crystal & symmetry & case & functional & remark & result & experiment \\
\hline
BaCoF6 & R-3m & - & r2SCAN & - & net spin moment 0.62 μB per atom & - \\
KBiSe2 & R3m & - & r2SCAN & - & enthalpy of formation -0.90 eV per atom & - \\
Pt6Zn2N & P4/mmm & - & PBEsol & - & cell volume per atom 14.2 A^3/atom & - \\
NbMoSeTe3 & P3m1 & +3% biaxial strain in the (0001) plane & LDA & - & near-Fermi-level density of states (DOS, window half-width ≈ 0.2 eV) 0.621 states/eV per atom; largest local spin magnetic moment μ_spin 0.000 μ_B & - \\
K2TeO4 & I4/mmm & - & PBEsol & - & cell volume per atom 15.0 A^3/atom & K2TeO4 (Pnma): volume 18.52 Å³/atom (diffraction) \\
MoVIr2 & P4/mmm & - & PET-OMat-S (machine-learned potential) & - & C44 177.2 GPa; Poisson's ratio (Voigt–Reuss–Hill average) 0.276; longitudinal sound speed in the polycrystalline material 5.515 km/s; aggregate shear-wave velocity VS 3.066 km/s; θD^el 417.4 K & - \\
In3Al2P3N2 & R3m & - & r2SCAN & - & crystal density 4.480 g/cm3; average nearest-neighbor distance ⟨dNN⟩ 2.215 Å; cell length a 3.767 Å; cell parameter along the c axis 47.00 Å; mean N-site bond distance (CN = 4) 2.191 Å & - \\
Sc2Ge & P4/nmm & - & PET-MAD-S 1.6 (machine-learned potential) & without LO-TO splitting & maximum zone-center phonon frequency (no LO-TO splitting) 281 1/cm & - \\
Mg4IrAuIn2 & P-6m2 & - & optB88-vdW & doubtful: it includes the strain energy of another functional's geometry & enthalpy of formation -0.35 eV per atom & - \\
Ta2Pd & P4/nmm & - & vdW-DF-cx & doubtful: it includes the strain energy of another functional's geometry & enthalpy of formation -0.26 eV per atom & - \\
AlInO2Cl2 & Pmm2 & - & r2SCAN+rVV10 & - & direction-averaged hole mass mh (harmonic mean) 1.648 m₀ & - \\
VCrPt4 & Pmmm & - & r2SCAN & doubtful & longest Pt–neighbour distance in the first coordination sphere 2.858 Å & - \\
ScAu2Sb & I4/mmm & - & PBEsol & - & θD^el 176.4 K & - \\
CsMgSbBr6 & P312 & - & PBEsol & without LO-TO splitting & maximum zone-center phonon frequency (no LO-TO splitting) 249 1/cm & - \\
In4NP2As & P-4m2 & - & CAM-B3LYP & - & calculated minimum direct energy gap 2.825 eV & - \\
BiSO & I4/mmm & - & r2SCANh & - & cell volume per atom 18.7 A^3/atom & - \\
La5Ga & Cmmm & - & PET-OMat-S (machine-learned potential) & without LO-TO splitting & maximum zone-center phonon frequency (no LO-TO splitting) 96 1/cm & - \\
KGeP & P3m1 & - & r2SCAN & - & lowest optical-branch frequency at the BZ center (negative for an imaginary mode) 99.91 1/cm; κl,avg (300 K) 6.935 W/m-K; κph(300 K) perpendicular to the c axis 8.150 W/m-K; c-axis component of the lattice thermal conductivity tensor at 300 K 4.504 W/m-K; average κL at 300 K (isotopically pure) 7.244 W/m-K & - \\
Cd2ZnSeTeS & Cc & - & PBEsol & - & calculated energy gap 0.95 eV & - \\
CsCl2 & C2/m & - & HSE06 & - & calculated minimum direct energy gap 3.456 eV & - \\
ordered Hf0.25Zr0.75Se1.5Te0.5 & P3m1 & - & rVV10 & - & lowest optical-branch frequency at the BZ center (negative for an imaginary mode) 15.95 1/cm & - \\
anti-CdI2-type Ti2O & - & - & OFR2 & - & cell volume per atom 12.0 A^3/atom & - \\
CdSiPBi & I212121 & +2.4% uniaxial strain along [010], other dimensions held & CAM-B3LYP & - & energy relative to the unstrained structure 4.460 meV/atom; uniaxial stress (+ tensile, − compressive) 2.326 GPa & - \\
Li2BaI4 & C2/m & - & HSE06 & doubtful: two programs disagree under PBEsol & cell volume per atom 43.1 A^3/atom & - \\
Y2AsPSe8 & C2 & - & HSE06+D3(BJ) & - & calculated energy gap 1.41 eV & - \\
MgAg2SiSe4 & I-42m & +1.5% uniaxial strain along [001] & HSE06 & without LO-TO splitting & maximum zone-center phonon frequency (no LO-TO splitting) 423 1/cm & - \\
BaCa2S3 & Immm & - & r2SCAN & - & crystal density 3.268 g/cm3; average nearest-neighbor distance ⟨dNN⟩ 2.878 Å; cell length a 4.170 Å; unit cell dimension b 6.039 Å; cell parameter along the c axis 12.66 Å; mean Ca-site bond distance (CN = 6) 2.939 Å & - \\
ordered Sn0.4Ge0.6 & Imm2 & - & r2SCAN & - & enthalpy of formation 0.06 eV per atom & - \\
CsISO2 & Cm & - & PBEsol & - & orientationally averaged electronic relative permittivity εr,∞ 3.857; n_avg (long-wavelength limit, mean over directions) 1.964 & - \\
HfZrZnGa & F222 & - & HSE06 & - & cell volume per atom 18.4 A^3/atom & - \\
Cs2Cd2SSe2 & C2/m & +2% biaxial strain in the (100) plane, other dimensions held & r2SCAN & - & energy relative to the unstrained structure 4.068 meV/atom; half-trace of the in-plane stress tensor (compression negative) 0.908 GPa & - \\
CdTiSeO6 & P312 & - & r2SCAN+rVV10 & - & CBM effective mass 0.46 m₀ & - \\